{"formula": "In₂CuCoNi₂", "sg": "#156", "case": "-1.5% biaxial strain in the (0001) plane", "xc": "DFT-PBEsol", "volume [Å3/atom]": 13.1}
{"formula": "W₆Ti₇O₃₀", "sg": "#143", "xc": "DFT-PBEsol", "volume [Å3/atom]": 12.3}
{"formula": "NaSr3Pd", "sg": "I4mm", "xc": "PET-MAD-S 1.6 (machine-learned potential)", "volume [Å3/atom]": 42.9}
{"formula": "Zr₄NiN₅", "sg": "#87", "xc": "PET-OMat-S (machine-learned potential)", "volume [Å3/atom]": 11.8}
{"formula": "CrAl", "sg": "Pm-3m", "xc": "DFT-PBEsol", "volume [Å3/atom]": 13.7}
{"formula": "C₇H₅Br₂NO₂", "sg": "#2", "xc": "r2SCAN+D3(BJ)", "volume [Å3/atom]": 12.0, "lab value": "volume = 12.35 Å³/atom (293 K, diffraction)"}
{"formula": "AlV₂", "sg": "#63", "xc": "DFT (LDA)", "volume [Å3/atom]": 13.2}
{"formula": "GeH3BCl5NSi", "sg": "P21/m", "case": "at 2 GPa", "xc": "r2SCAN+D3(BJ)", "volume [Å3/atom]": 17.3}